GGA-PBE predicts that InHf2C MAX phase has a density of 11.29 g/cm³, a mean distance to the nearest neighbour of 2.493 Å, a lattice constant a of 3.324 Å, a lattice constant c of 14.88 Å and a mean distance from the Hf site to its 3 nearest neighbours of 2.271 Å. In experiments on it, the density is 11.57 g/cm³ (theoretical density from lattice parameters) and a = 3.31 Å (powder, X-ray diffraction).
GGA-PBE gives WNb4C5 [R-3m] an energy of formation of -0.45 eV/atom.
GGA-PBEsol gives Al5BN3Sb3 [Cm] (at 3 GPa) (remark: doubtful) a density of states within about 0.4 eV of the Fermi level of 0.206 states/eV per atom.
GGA-PBE gives MnCoGa2 [I4/mmm] (-1.5% uniaxial strain along [001]) a net moment of 0.00 μB/atom. As measured, unstrained MnCoGa2 (Fm-3m) has a saturation moment per atom of 0.335 μB (5 K, magnetometry).